DFT results

[PBE] α-CsSnI3, -0.8% uniaxial strain along [001]: volume = 50.4 Å³/atom; vs experimental value: unstrained CsSnI3 (Pnma): volume 43.59 Å³/atom (300 K, diffraction)
[PBE] shandite-type Co3Sn2S2, +3% biaxial strain in the (10-10) plane: net magnetic moment = 0.14 μB/atom; vs experimental value: unstrained Co3Sn2S2 (shandite, R-3m): saturation moment per atom 0.13 μB
[PBEsol] CsCl-type BeCo: density = 6.691 g/cm³, mean distance to the nearest neighbour = 2.221 Å, lattice constant a = 2.564 Å, mean distance from the Be site to its 8 nearest neighbours = 2.221 Å; vs experimental value: density 6.307 g/cm³ (X-ray density), a = 2.61 Å (CsCl type, 298 K)
[PBEsol] defect chalcopyrite HgGa2Se4 (I-4, tetragonal) (remark: without LO-TO splitting): highest zone-center phonon frequency = 254 cm-1
[rev-vdW-DF2] rhombohedral CdMoCl6 (R-3m, rhombohedral): volume = 31.8 Å³/atom
[PBE] monoclinic Sn2GeSi (Cm, monoclinic): density of states within about 0.2 eV of the Fermi level = 0.370 states/eV per atom, mean Fermi velocity = 9.315 10⁵ m/s
[PBEsol] trigonal Sb3Se2S (P-3m1, trigonal), on the lattice of Bi3Se2S (remark: doubtful): density of states within about 0.2 eV of the Fermi level = 0.494 states/eV per atom
[PBEsol] tetragonal Ni6InAs (P4/mmm, tetragonal): lattice constant a = 3.613 Å, lattice constant c = 7.199 Å, density = 9.572 g/cm³, mean distance to the nearest neighbour = 2.494 Å, shortest distance from In to its first shell of neighbours = 2.555 Å, longest distance from In to its first shell of neighbours = 2.629 Å
[MACE-MPA-0 (machine-learned potential)] tetragonal Sr2CoTeO6 (I4/m, tetragonal) (remark: without LO-TO splitting): highest zone-center phonon frequency = 685 cm-1; vs experimental value: Sr2CoTeO6 (P21/c): highest zone-centre phonon 753 cm⁻¹ (powder, 295 K, unpolarised Raman scattering)
[r2SCAN] trigonal In2AlP2As (P3m1, trigonal): lowest optical phonon at the zone centre (negative if imaginary) = 47.71 cm⁻¹
[PBEsol] cubic MgLu2In (Fm-3m, cubic): density of states within about 0.2 eV of the Fermi level = 0.677 states/eV per atom, mean Fermi velocity = 3.667 10⁵ m/s, shear modulus (Hill average) = 29.30 GPa, Young's modulus (Hill average) = 75.81 GPa, elastic constant C11 = 72.15 GPa, elastic constant C12 = 55.81 GPa
[PBEsol0] h-ScN, -1% uniaxial strain along [0001] (remark: doubtful: it includes the strain energy of another functional's geometry): energy relative to the unstrained cell = 0.765 meV/atom
[PBEsol] orthorhombic Pd2InBi (Pmn21, orthorhombic): volume = 19.5 Å³/atom
[PBE] hcp Ni (P63/mmc), spins alternating (11-20) planes: largest spin moment on one atom = 0.177 μB, energy relative to the ferromagnetic start = 56.27 meV per Ni atom; vs experimental value: Ni (Fm-3m): ordered moment 0.6 μB (for Ni, reduced to saturation at 0 K)
[HSE03] InLi7O4 (C2/m): theoretical smallest direct gap = 1.987 eV
[PBEsol] cubic NiSb3 (Im-3, cubic): volume = 23.6 Å³/atom
[SCAN] rhombohedral KNbO3 (R3m), +1% biaxial strain in the (0001) plane (remark: doubtful): hole mass (harmonic mean over directions) = 1.659 m_e
[PBEsol] CsNS (Amm2): formation energy = 0.03 eV/atom
[LDA] W3HfS8 (P-6m2): density of states within about 0.4 eV of the Fermi level = 0.111 states/eV per atom
[PBE+D3(BJ)] orthorhombic W2TiMoSe8 (Pmm2, orthorhombic), +1% biaxial strain in the (010) plane: volume = 20.4 Å³/atom
[LAK] hexagonal Ta2VN3 (P-6, hexagonal), -1.5% biaxial strain in the (0001) plane: volume = 10.7 Å³/atom
[LDA+U] Ba3VMnO8 (R3m): hole mass (harmonic mean over directions) = 3.457 m_e, largest spin moment on one atom = 1.823 μB
[optB86b-vdW] TiFeCl6, 2D slab: electron affinity = 5.81 eV
[PBEsol] cubic SiSn (Pm-3m, cubic): mean Fermi velocity = 13.62 10⁵ m/s, energy relative to the R3m structure = 235.4 meV/atom